First-principles data

Co2FeAl (P4/mmm) was studied in PET-OMat-S (machine-learned potential), where its ΔE_f equals -0.3 eV/atom. Measurements on Co2FeAl (alloy, Pm-3m) find a formation enthalpy of -90 kJ/mol, or -0.2332 eV/atom (298 K, high-temperature direct synthesis calorimetry).

Within r2SCAN+SOC, MoWB (Cmcm) is found to have a ΔE_f of -0.3 eV/atom.